We ran GGA-PBEsol on CdZn5SeTe5 (space group P3m1) and found that its lattice parameter a is 4.274 Å, its unit-cell edge length c is 21.20 Å, its density is 5.726 g/cm³, its average nearest-neighbor distance is 2.600 Å, its minimum first-shell distance around Cd is 2.743 Å and its longest Cd bond length in the first coordination shell is 2.782 Å.
We ran MACE-MPA-0 (machine-learned potential) on orthorhombic Ba1 Hf1 O7 Ti2 (space group Imma, #74) (pressure: 16 GPa) and found that its volume per atom is 11.7 A^3/atom.
We ran GGA-PBE on trigonal Co3 Ta2 Ti1 (space group P-3, #147) and found that its formation enthalpy is -0.23 eV per atom.
Experiment gives Si3N4 (P63/m) a volume of 10.39 Å³/atom (200 K, diffraction). When β-Si3N4 (space group P63/m, #176) is calculated with GGA-PBEsol, the volume per atom is 10.4 A^3/atom.
When rhombohedral Ge5 Si3 (space group R3m, #160) ([0001] axis strained uniaxially by +1.5%) is calculated with B3PW91, the computed band-gap energy is 1.46 eV.
When trigonal Mo1 N2 Zr1 (space group P-3m1, #164) is calculated with DFT-LDA, the density is 8.466 g/cm³, the average nearest-neighbor distance is 2.186 Å, the lattice parameter a is 2.910 Å, the unit-cell edge length c is 5.757 Å and the average of the 6 shortest interatomic distances from the Zr site is 2.267 Å.
When trigonal N2 Si1 Zn1 (space group P3m1, #156) (biaxial ε_∥ = +1.5%, (0001) plane) is calculated with GGA-PBE, the volume per atom is 11.0 A^3/atom.
We ran GGA-PBEsol on tetragonal Cu1 In1 O2 (space group P4mm, #99) and found that its average DOS within approximately ±0.2 eV of the Fermi level is 0.302 states/eV per atom and its avg. Fermi velocity v_F is 5.527 10⁵ m/s.
When orthorhombic Mo1 Se8 W3 (space group Cmcm, #63) is calculated with PBE+D3(BJ), the formation enthalpy is -0.59 eV per atom.
When MgCd3Se2Te2 (space group P3m1) is calculated with HSE, the computed band-gap energy is 1.25 eV.
We ran GGA-PBEsol on orthorhombic In1 Sn1 Sr1 (space group Pnma, #62) and found that its volume per atom is 29.4 A^3/atom.
We ran DFT-LDA on hexagonal Cl1 Ga2 Sb1 (space group P-6m2, #187) (pressure: 1 GPa) and found that its volume per atom is 24.5 A^3/atom.